According to GGA-PBEsol, orthorhombic TaTiRu2 [Pmma] has a volume of 14.8 Å³ per atom. At the PET-OMAD-S (machine-learned potential) level, trigonal Ge3Si2C [P3m1] shows a volume of 17.9 Å³ per atom. At the GGA-PBE level, rhombohedral ScAlO3 [R3c] shows a volume of 10.1 Å³ per atom. In experiments on ScAlO3 (Pnma), the volume is 9.30 Å³/atom (293 K, diffraction). According to PET-MAD-S 1.6 (machine-learned potential), Hf4TiC5 [C2/m] has a volume of 12.1 Å³ per atom.